Calculated properties

ZrSnSe4 (space group P-3m1) (+2% biaxial strain in the (0001) plane, other dimensions held) was studied in LAK, where its computed energy gap equals 0.87 eV.

Within r2SCAN, SrZn₂Sb₂ (space group P-3m1) (+1.5% [11-20] uniaxial strain) (remark: doubtful) is found to have a near-Fermi-level density of states (DOS, window half-width ≈ 0.2 eV) of 0.022 states/eV per atom.

ZrTa₄C₅ (space group R-3m) (10 GPa) was studied in PBE, where its near-Fermi-level density of states (DOS, window half-width ≈ 0.2 eV) equals 0.272 states/eV per atom.

LiHS (lithium hydrosulfide) (space group Ama2) was studied in MS2 (remark: doubtful: it includes the strain energy of another functional's geometry), where its energy difference ΔE with respect to the Pcca phase equals 0.140 meV/atom.

Ta₂N₂PBr (space group Pc) was studied in PBE+D3(BJ), where its average volume per atom equals 18.4 Å^3/atom.

Ba2CdTeS6 (space group I4/m) (at 3 GPa) was studied in vdW-DF-cx, where its near-Fermi-level density of states (DOS, window half-width ≈ 0.2 eV) equals 0.197 states/eV per atom.

GeSiN₂O (space group Cc) was studied in GLLB-SC, where its computed min. direct gap equals 6.245 eV.

Within PBEsol+D3(BJ), GeSi₂N₄ (space group Cc) (+2% biaxial strain parallel to (001)) is found to have an electron effective mass m* of 0.42 m0.

Bi2Al4O9 (space group Pbam) (+2% biaxial strain in the (001) plane, other dimensions held) was studied in PET-OMAD-S (machine-learned potential), where its total energy per atom referenced to zero strain equals 7.674 meV/atom and its mean in-plane stress (negative in compression) equals 4.598 GPa.

PbMg₃Se₂Te₂ (space group Cm) was studied in MACE-MPA-0 (machine-learned potential), where its G_Hill equals 10.84 GPa, its Young's modulus (Voigt–Reuss–Hill average) equals 29.00 GPa, its Poisson's ratio νH in the Hill approximation equals 0.337, its polycrystalline longitudinal sound velocity equals 3.164 km/s, its transverse acoustic velocity vT in polycrystalline form equals 1.569 km/s and its elastic Debye temperature θD equals 164.0 K.

Within PBE, GeHfO₃ (space group Pm-3m) (3 GPa) (remark: doubtful) is found to have a directionally averaged hole effective mass (harmonic mean) of 1.557 m0.

Within rev-vdW-DF2, PbGe₅C₂ (space group P3m1) (1.5 GPa) is found to have a ΔV/V of -2.025 %.

Within r2SCAN, ZrAs2 (space group Pnma) is found to have an average volume per atom of 19.2 Å^3/atom. Measurements on it find a volume of 18.87 Å³/atom (diffraction).

Within GFN1-xTB (tight binding), WS₃ (tungsten trisulfide) (space group Imma) (+1% biaxial strain parallel to (010)) is found to have an average volume per atom of 19.7 Å^3/atom.

Ca2ZrTaO6 (space group P4/mmm) was studied in SevenNet-0 (machine-learned potential), where its lowest q = 0 optical phonon frequency ν_opt (minus sign if imaginary) equals -154.3 cm-1.

SnGeO₃ (space group Amm2) was studied in MACE-MPA-0 (machine-learned potential), where its formation energy equals -1.39 eV per atom.